Within PET-OMat-S (machine-learned potential), Sr3Ga (No. 123) is found to have a volume of 42.0 Å³ per atom. Within PBEsol, Cu3AgCd2Si2Se4Te4 (C2) is found to have a volume of 25.3 Å³ per atom. HfNb2Si2C5 (R3m) (-1.5% biaxial strain in the (0001) plane) was studied in r2SCAN, where its volume equals 12.7 Å³ per atom. Within HSE06, La2RhIn4Ge2 (No. 139) is found to have a volume of 24.2 Å³ per atom. Cr8Al (No. 139) (-1% [001] uniaxial strain) was studied in PBEsol, where its volume equals 11.4 Å³ per atom. Within N12, SrLuFe2O5 (No. 123) (remark: doubtful) is found to have a volume of 11.2 Å³ per atom. Within HSEsol, Li3TaSe4 (No. 121) is found to have a volume of 24.4 Å³ per atom. Y3Sc2SiTe5 (No. 12) (+0.8% biaxial strain parallel to (010)) was studied in r2SCAN, where its volume equals 30.1 Å³ per atom. Within HISS, MoP2 (molybdenum diphosphide) (No. 36) (at a pressure of 12 GPa) is found to have a volume of 13.5 Å³ per atom. Within AM05, ordered Sr0.5Ca0.5O2 (No. 5) is found to have a volume of 13.8 Å³ per atom. wadsleyite (magnesium orthosilicate) (+2.4% biaxial strain parallel to (001)) was studied in PET-OMAD-S (machine-learned potential), where its volume equals 10.0 Å³ per atom. Experimentally, unstrained Mg2SiO4 (Imma) has a volume of 9.63 Å³/atom (diffraction). LuZnPO (No. 166) (+1.2% [0001] uniaxial strain) was studied in r2SCAN, where its volume equals 15.9 Å³ per atom. Pd5Zn4Al (No. 123) was studied in r2SCAN+SOC, where its volume equals 14.0 Å³ per atom. Within PET-OMat-S (machine-learned potential), V5Ru4Co (No. 123) is found to have a volume of 13.3 Å³ per atom. ordered Al0.5In0.5S (No. 160) was studied in HSE06, where its volume equals 20.1 Å³ per atom. FeCoMn (Pnma) was studied in r2SCAN, where its volume equals 10.0 Å³ per atom.